Calculated properties

PET-OMat-S (machine-learned potential) gives BaPdLiGa [R3m, #160] (remark: without LO-TO splitting) a top zone-centre optical mode of 350 cm⁻¹. DFT-r2SCAN gives AgTaSe₃ [Cmcm, #63] a volume of 21.4 Å³/atom. DFT-PBEsol gives RhIr [P3̄m1, #164] a ρ_0λ within the basal plane of 4.643 10⁻¹⁶ Ω m² and a ρλ along the c-axis of 2.845 10⁻¹⁶ Ω m². RPA@r²SCAN gives TaOs₂In [Fm3̄m, #225] (remark: doubtful: it includes the strain energy of another functional's geometry) a formation energy from the elements of -0.12 eV per atom. MACE-MPA-0 (machine-learned potential) predicts that MgSc2HfO6 [R-3] has a volume of 12.5 Å³/atom. MACE-MPA-0 (machine-learned potential) predicts that NbSi [Cmcm] has a volume of 15.1 Å³/atom. vdW-DF2 gives SrPb4Se2S3 [Immm] a calculated band-gap energy of 1.15 eV. HSE06+D3(BJ) gives PoTe₃Cl₄ [Cm, #8] a directionally averaged hole effective mass (harmonic mean) of 0.457 mₑ, a highest zone-center phonon frequency of the computed cell of 316.6 cm⁻¹ and a mixing enthalpy with respect to C2/m PoCl and C2/m TeCl of -1.472 meV per atom. BEEF-vdW predicts that Ca3In2Sn [Cmmm] has a formation energy from the elements of -0.51 eV per atom. WC predicts that Sr₂PbS₃ [P3̄m1, #164] has a calculated band-gap energy of 1.92 eV. PET-OMAD-S (machine-learned potential) gives Au3Al2 [I4/mmm] a Voigt–Reuss–Hill shear modulus of 23.65 GPa, a VRH Young's modulus of 66.92 GPa, a C11 of 136.9 GPa, a C12 of 122.6 GPa, a C13 of 107.6 GPa and a C33 of 266.3 GPa. AM05 predicts that Ga2AlAs3 [C2221] (remark: doubtful: it includes the strain energy of another functional's geometry) has a formation energy from the elements of -0.35 eV per atom. DFT-PBEsol predicts that Ca₂CdTe₂S [Immm, #71] (on the lattice of Ca2MgTe2S) has a lowest Γ-point phonon frequency excluding acoustic modes (imaginary reported as negative) of -76.27 cm⁻¹, an average high-frequency dielectric constant of 7.953 and a static refractive index n(0) averaged over directions of 2.820. B3LYP gives ZrP2O6F2 [P-3m1] (+3% biaxial strain in the (0001) plane, other dimensions held) a calculated band-gap energy of 5.91 eV. DFT-PBEsol gives cubic diamond (carbon) (-1.2% uniaxial strain along [111]) a volume of 5.5 Å³/atom. As measured, unstrained C (Fd-3m) has a volume of 5.67 Å³/atom (293 K, diffraction). vdW-DF2 predicts that Cs₂AuBr [R3̄m, #166] has a formation energy from the elements of -1.42 eV per atom.